Formula	Symmetry	System	Theory	Remark	Result	lab value
monoclinic ordered Ga0.5In0.5N	No. 12	-	DFT-PBEsol	-	mean bond length between the Ga site and its 6 nearest neighbours 2.185 Å	-
chalcopyrite AgGaSe2	No. 122	-	DFT-PBEsol	-	volume per atom 24 Å³ per atom	volume = 24.26 Å³/atom (diffraction)
HfZr3O8	P-4m2	-	DFT-PBEsol	-	theoretical smallest direct gap 4.181 eV	-
CaMgO2	Fd-3m	-	DFT-PBE	-	ΔE relative to the P4/mmm configuration -72.64 meV/atom	-
hexagonal ordered Cd0.5Zn0.5Se	No. 186	on the lattice of HgZnSe2	DFT-PBEsol	-	minimum optical phonon frequency ω_min at the Γ point (imaginary modes negative) 30.83 cm-1	-
CoPd5I2	-	2D sheet	DFT-r2SCAN	-	net magnetic moment μ 0.5 μB/atom	-
tetragonal Cu2ZnTiS4	No. 121	-	optB88-vdW	doubtful	hole effective mass (harmonic mean over directions) 2.650 mₑ	-
tetragonal KInSe2	No. 122	+2% biaxial strain in the (001) plane, other dimensions held	DFT-PBE	-	conduction-band effective mass 0.28 mₑ	-